Computed values

## PtPd3P (#12), -1% isotropic strain within the (001) plane
mBEEF results
volume: 14.6 Å3/atom

## AgSnCl3 (P1)
PBEsol results
remark: doubtful
directionally averaged hole effective mass (harmonic mean): 1.248 m_e

## BaO4 (#10)
rev-vdW-DF2 results
remark: doubtful: the cell isn't fully relaxed
E_form: -1.19 eV/atom

## Ta8Ge (I4/mmm)
PET-OMat-S (machine-learned potential) results
bulk modulus B0: 180 GPa

## BaGe3Te4 (#6), +1.5% isotropic strain within the (100) plane
LDA results
directionally averaged hole effective mass (harmonic mean): 0.660 m_e

## ε-FeSi (P213), at 12 GPa
GLLB-SC results
theoretical direct gap Eg,dir: 0.394 eV
experiment: FeSi (P213) at ambient pressure: smallest direct gap = 0.08 eV (single crystal, 4.2 K, infrared reflectivity and THz spectroscopy)

## Mo3Nb7 (#12)
SevenNet-l3i5 (machine-learned potential) results
polycrystalline shear modulus in the Voigt-Reuss-Hill approximation: 26.67 GPa
isotropic Young's modulus in the Voigt–Reuss–Hill (VRH) scheme: 76.56 GPa
νH: 0.435
polycrystalline longitudinal sound velocity: 5.124 km s⁻¹
speed of sound (shear waves, polycrystal): 1.734 km s⁻¹
Debye temperature derived from elastic moduli: 225.9 K

## CoNi5 (#123)
PBEsol results
elastic constant C13: 181.8 GPa
elastic constant C33: 334.0 GPa
elastic constant C44: 156.0 GPa
largest on-site spin moment: 1.711 μ_B
νH: 0.288
polycrystalline longitudinal sound velocity: 6.429 km s⁻¹

## Ta2Nb3Hg (#65)
OFR2 results
D(E) averaged from about 0.2 eV below to about 0.2 eV above EF: 0.958 states/eV per atom

## Ba5AuZn4 (#123), uniaxially strained by +1.5% along [100], zero transverse strain
HSE06 results
theoretical band gap Eg: 0.00 eV

## Ag2O (R-3m), +2.4% biaxial strain in the (0001) plane
SOGGA11 results
volume: 15.4 Å3/atom
experiment: unstrained Ag2O (Pn-3m): volume = 17.50 Å³/atom (diffraction)

## BaSrTi2O6 (BST 50/50) (#123), +0.8% isotropic strain within the (001) plane
rigid-ion Morse (force field) results
volume: 12.5 Å3/atom

## GeO2 (P21)
PET-OMAD-S (machine-learned potential) results
volume: 16.3 Å3/atom
experiment: GeO2 (P42/mnm): volume = 9.26 Å³/atom (diffraction)

## Fe8Co4SnGe3 (#215)
HISS results
theoretical band gap Eg: 0.00 eV

## Sr2B2O5 (Immm)
PBEsol results
E_form: -2.81 eV/atom

## In3Ga4Sb4As3 (#160)
MACE-MPA-0 (machine-learned potential) results
volume: 29.9 Å3/atom

## ZrPtS3Se (#6)
PBE0 results
theoretical band gap Eg: 2.07 eV

## Cu2ZnSnSSe3 (#1), uniaxially strained by -1.5% along [001], zero transverse strain
r²SCAN results
elastic strain energy: 1.848 meV atom⁻¹
uniaxial stress (tension positive): -1.699 GPa

## MnGe3SSe3 (#8)
TPSSh results
remark: not the ground state
largest on-site spin moment: 4.370 μ_B

## Cs2ZrI6 (cesium hexaiodozirconate) (#225)
r²SCAN results
theoretical band gap Eg: 2.10 eV

## Co2Cu2Ni (#2)
HSE06 results
theoretical band gap Eg: 0.00 eV

## Ti6MoAl5 (#65)
HSE06 results
D(E) averaged from about 0.4 eV below to about 0.4 eV above EF: 0.585 states/eV per atom

## ZrPdGe (#186)
PET-OMAD-S (machine-learned potential) results
polycrystalline shear modulus in the Voigt-Reuss-Hill approximation: 57.90 GPa
isotropic Young's modulus in the Voigt–Reuss–Hill (VRH) scheme: 152.5 GPa
relative total energy (Pnma phase taken as zero): 93.23 meV atom⁻¹
νH: 0.317
polycrystalline longitudinal sound velocity: 5.000 km s⁻¹
speed of sound (shear waves, polycrystal): 2.587 km s⁻¹

## V7Cu (#139)
PBEsol results
volume: 12.8 Å3/atom

## La2Y3LuO9 (#156)
r²SCAN results
theoretical direct gap Eg,dir: 4.467 eV

## Cd3SnF2 (Cmcm), at 1 GPa
rVV10 results
D(E) averaged from about 0.4 eV below to about 0.4 eV above EF: 0.214 states/eV per atom

## Sc4P2SbAsO16 (#71), uniaxially strained by +2.4% along [010], zero transverse strain
SevenNet-l3i5 (machine-learned potential) results
elastic strain energy: 5.987 meV atom⁻¹
uniaxial stress (tension positive): 7.112 GPa

## Cr3Fe (#63), (001) in-plane biaxial strain of -2.4%, no out-of-plane cell relaxation
PBEsol results
net magnetization: 0.39 Bohr magnetons per atom

## C5H7N11O6 (P-1)
rVV10 results
remark: without LO-TO splitting
maximum zone-center phonon frequency (no LO-TO splitting): 3421 cm-1

## Pt3Cu4 (#160), +1% isotropic strain within the (0001) plane
PBEsol results
D(E) averaged from about 0.2 eV below to about 0.2 eV above EF: 0.519 states/eV per atom
elastic strain energy: 3.230 meV atom⁻¹
average in-plane normal stress (+ tensile, − compressive): 3.788 GPa

## EuCo4As3 (P4/mmm), on the lattice of EuCo4P3
PBEsol+SOC results
net magnetization: 0.87 Bohr magnetons per atom

## ScNi2Si3 (#139), +2% axial strain in the [100] direction
N12 results
D(E) averaged from about 0.4 eV below to about 0.4 eV above EF: 0.490 states/eV per atom
elastic strain energy: 3.062 meV atom⁻¹
uniaxial stress (tension positive): 3.601 GPa